formula & space group & method & remark & result & observed \\
\hline
Bi1 Co1 Ga1 O6 & P312 & r2SCAN+U+rVV10 & - & maximum local magnetic moment 0.93 μ_B; μ_0M 0.00 T; ferromagnetic stabilization energy relative to the lowest competing magnetic order -6 meV per magnetic atom & - \\
Al1 Li2 Mn2 Ni1 O8 & C2/m & r2SCAN+U & the magnetic order is undecided & maximum local magnetic moment 2.65 μ_B; μ_0M 0.62 T; ferromagnetic stabilization energy relative to the lowest competing magnetic order 1 meV per magnetic atom & - \\
IrVO3 & Pm & r2SCAN+U & the magnetic order is undecided & maximum local magnetic moment 0.86 μ_B; μ_0M 0.23 T; magnitude of the spin polarisation of the Fermi-level density of states 7 %; ferromagnetic stabilization energy relative to the lowest competing magnetic order 1 meV per magnetic atom & - \\
As4 Ba1 Co2 Nb2 & Imma & r2SCAN+rVV10 & - & maximum local magnetic moment 1.31 μ_B; μ_0M 0.00 T; magnitude of the spin polarisation of the Fermi-level density of states 0.00 %; ferromagnetic stabilization energy relative to the lowest competing magnetic order -5 meV per magnetic atom & - \\
Al1 Cr1 In1 Mn1 Ti4 & P4/mmm & DFT (r2SCAN) & - & maximum local magnetic moment 0.87 μ_B; μ_0M 0.02 T; magnitude of the spin polarisation of the Fermi-level density of states 6 % & - \\
MoNiIrSi2 & Pmc21 & DFT (r2SCAN) & - & maximum local magnetic moment 0.40 μ_B; μ_0M 0.00 T; magnitude of the spin polarisation of the Fermi-level density of states 0.00 %; ferromagnetic stabilization energy relative to the lowest competing magnetic order -6 meV per magnetic atom & - \\
Fe1 In1 Te2 & Fdd2 & r2SCAN+rVV10 & - & maximum local magnetic moment 3.29 μ_B; μ_0M 0.00 T; ferromagnetic stabilization energy relative to the lowest competing magnetic order -221 meV per magnetic atom & - \\
MnFe3In3GaO12 & P63/mmc & r2SCAN+U & the magnetic order is undecided & maximum local magnetic moment 3.82 μ_B; μ_0M 0.00 T & - \\
Fe6 Mo1 Ti2 & P6_3/mmc & DFT (r2SCAN) & - & maximum local magnetic moment 2.64 μ_B; μ_0M 1.25 T; magnitude of the spin polarisation of the Fermi-level density of states 23 % & - \\
Fe1 Hf2 Nb1 & P-3m1 & DFT (r2SCAN) & the magnetic order is undecided & maximum local magnetic moment 2.54 μ_B; μ_0M 0.28 T; magnitude of the spin polarisation of the Fermi-level density of states 1 %; ferromagnetic stabilization energy relative to the lowest competing magnetic order 0.0 meV per magnetic atom & - \\
Bi1 La1 O5 Ru1 & C2/m & r2SCAN+rVV10 & - & maximum local magnetic moment 0.78 μ_B; μ_0M 0.00 T; ferromagnetic stabilization energy relative to the lowest competing magnetic order -133 meV per magnetic atom & - \\
Ba1 Co4 O5 & I-4 & DFT (r2SCAN) & - & maximum local magnetic moment 2.31 μ_B; μ_0M 0.00 T; ferromagnetic stabilization energy relative to the lowest competing magnetic order -88 meV per magnetic atom & - \\
Sr2CuNiCoFeN4 & I4/mmm & DFT (r2SCAN) & - & maximum local magnetic moment 2.99 μ_B; μ_0M 0.00 T; magnitude of the spin polarisation of the Fermi-level density of states 0.00 %; ferromagnetic stabilization energy relative to the lowest competing magnetic order -12 meV per magnetic atom & - \\
Co2 In2 Si3 & P-3m1 & DFT (r2SCAN) & the magnetic order is undecided & maximum local magnetic moment 0.94 μ_B; ferromagnetic stabilization energy relative to the lowest competing magnetic order -3 meV per magnetic atom & - \\
Ni1 Se5 Te1 & P1 & r2SCAN+rVV10 & - & maximum local magnetic moment 1.18 μ_B; μ_0M 0.00 T; ferromagnetic stabilization energy relative to the lowest competing magnetic order -90 meV per magnetic atom & - \\
In1 N3 Nd1 V1 & Imm2 & DFT (r2SCAN) & 4f moments left out & maximum local magnetic moment 0.23 μ_B; μ_0M 0.00 T; magnitude of the spin polarisation of the Fermi-level density of states 0.00 %; ferromagnetic stabilization energy relative to the lowest competing magnetic order -8 meV per magnetic atom & - \\
CoNbN2 & P63mc & DFT (r2SCAN) & - & maximum local magnetic moment 2.15 μ_B; μ_0M 0.00 T; magnitude of the spin polarisation of the Fermi-level density of states 0.00 %; ferromagnetic stabilization energy relative to the lowest competing magnetic order -101 meV per magnetic atom & - \\
Mn1 Na2 Nb2 O5 & R3m & r2SCAN+U & - & maximum local magnetic moment 3.82 μ_B; μ_0M 0.00 T; ferromagnetic stabilization energy relative to the lowest competing magnetic order -257 meV per magnetic atom & - \\
copper(I) chromite & R-3m & hybrid DFT (HSE06) & - & maximum local magnetic moment 2.46 μ_B; μ_0M 0.00 T; ferromagnetic stabilization energy relative to the lowest competing magnetic order -9 meV per magnetic atom & ordered moment 2.8 μB (single crystal, for Cr, 5 K, neutron diffraction) \\
Mn3Pd4Te4 & P-43m & DFT (r2SCAN) & - & maximum local magnetic moment 4.28 μ_B; μ_0M 0.65 T; magnitude of the spin polarisation of the Fermi-level density of states 57 %; ferromagnetic stabilization energy relative to the lowest competing magnetic order 33 meV per magnetic atom & - \\
Mg1 Mn2 Te3 & I-4m2 & r2SCAN+rVV10 & - & maximum local magnetic moment 4.35 μ_B; μ_0M 0.00 T; ferromagnetic stabilization energy relative to the lowest competing magnetic order -82 meV per magnetic atom & - \\
gamma-manganese monoselenide & - & r2SCAN+rVV10 & - & maximum local magnetic moment 4.24 μ_B; μ_0M 0.00 T; ferromagnetic stabilization energy relative to the lowest competing magnetic order -132.9 meV per magnetic atom & - \\
Fe3 Sn4 V3 & C2/m & DFT (r2SCAN) & the magnetic order is undecided & maximum local magnetic moment 2.63 μ_B; μ_0M 0.00 T; magnitude of the spin polarisation of the Fermi-level density of states 0.00 % & - \\
Ag2 O5 Si1 & P-1 & DFT (r2SCAN) & - & maximum local magnetic moment 0.56 μ_B; μ_0M 0.00 T; magnitude of the spin polarisation of the Fermi-level density of states 0.00 %; ferromagnetic stabilization energy relative to the lowest competing magnetic order -23 meV per magnetic atom & - \\
Ga3 Mg4 Mn3 & Cmcm & DFT (r2SCAN) & - & maximum local magnetic moment 3.52 μ_B; μ_0M 0.00 T; magnitude of the spin polarisation of the Fermi-level density of states 0.00 %; ferromagnetic stabilization energy relative to the lowest competing magnetic order -30 meV per magnetic atom & - \\
YNiRuIrPdZn & Pm & DFT (r2SCAN) & the magnetic order is undecided & maximum local magnetic moment 0.73 μ_B; μ_0M 0.00 T; magnitude of the spin polarisation of the Fermi-level density of states 0.00 %; ferromagnetic stabilization energy relative to the lowest competing magnetic order -3 meV per magnetic atom & - \\
Al2 Fe1 & P4/mmm & DFT (r2SCAN) & - & maximum local magnetic moment 1.79 μ_B; μ_0M 0.00 T; magnitude of the spin polarisation of the Fermi-level density of states 0.00 %; ferromagnetic stabilization energy relative to the lowest competing magnetic order -83.2 meV per magnetic atom & - \\
Mo2 Ni1 O7 & Pc & r2SCAN+U+rVV10 & - & maximum local magnetic moment 1.69 μ_B; μ_0M 0.00 T; ferromagnetic stabilization energy relative to the lowest competing magnetic order -1 meV per magnetic atom & - \\
Mg1 Mn2 N2 & C2/m & DFT (r2SCAN) & - & maximum local magnetic moment 2.94 μ_B; μ_0M 0.00 T; magnitude of the spin polarisation of the Fermi-level density of states 0.00 % & - \\
Fe2 Sn1 Zr2 & P4/mbm & DFT (r2SCAN) & - & maximum local magnetic moment 2.30 μ_B; μ_0M 0.47 T; magnitude of the spin polarisation of the Fermi-level density of states 1 %; ferromagnetic stabilization energy relative to the lowest competing magnetic order 13 meV per magnetic atom & - \\
Co1 Cr2 Cu1 Te6 & P3m1 & DFT (r2SCAN) & the magnetic order is undecided & maximum local magnetic moment 3.09 μ_B; μ_0M 0.26 T; magnitude of the spin polarisation of the Fermi-level density of states 17 %; ferromagnetic stabilization energy relative to the lowest competing magnetic order 0.0 meV per magnetic atom & - \\
Ti2GeO2 & P1 & DFT (r2SCAN) & the magnetic order is undecided & maximum local magnetic moment 0.59 μ_B; μ_0M 0.01 T; magnitude of the spin polarisation of the Fermi-level density of states 5 %; ferromagnetic stabilization energy relative to the lowest competing magnetic order 0.0 meV per magnetic atom & - \\